Simulation summary

monoclinic Na3YU2Te6 (space group C2/m, No. 12); r²SCAN+rVV10 shifted to the HSE06 gap; refractive index in the long-wavelength limit 2.75; optical dielectric constant 7.57; refractive index n (λ = 589 nm) 2.58; long-wavelength birefringence 0.453; birefringence Δn at 589 nm 0.057; photon energy hν at the 1 per micron onset of direct absorption 1.26 eV
NiAs-type nickel bismuthide (space group P6_3/mmc, No. 194); r2SCAN (remark: metallic, and in good metals electrons carry most of the heat); electron thermal conductivity ke at 300 K (WF law) 72 W/(m K); ratio of bulk to shear moduli (K/G) 2.46; longitudinal sound velocity 3.69 km/s; transverse sound velocity 1.90 km/s; mean sound speed 2.12 km/s; Debye temperature 236 K; κph,min 0.58 W/(m K)
orthorhombic Cs2LiAsO4 (space group Cmc2_1, No. 36); r2SCAN; volume 19 Å^3/atom; vs observed: volume = 18.69 Å³/atom (diffraction)
hexagonal Ti6ZnBi2 (space group P-62m, No. 189); r2SCAN; average net Bader charge per Ti atom 0.92 e; average net Bader charge per Zn atom -2.08 e; average net Bader charge per Bi atom -1.72 e
BeGa2S4 (space group I-4); r2SCAN; r2SCAN gap without SOC 3.26 eV
orthorhombic C6H4CdN2O4S3 (space group P2_12_12_1, No. 19); r²SCAN+rVV10 shifted to the HSE06 gap; RI at 589 nm (along a) 1.90; real part of the refractive index for E ∥ b at 589 nm 1.86; n (E ∥ c, λ = 589 nm) 2.06
cubic NpBe13 (space group Fm-3c, No. 226); r2SCAN; density of states at the Fermi level with spin-orbit coupling 0.18 per eV per atom
orthorhombic Al4SnS7 (space group Pmn2_1, No. 31); r2SCAN; principal component of the electric field gradient at the tin site -13.9 ×10²¹ V/m²; tin electric field gradient (EFG) asymmetry parameter 0.43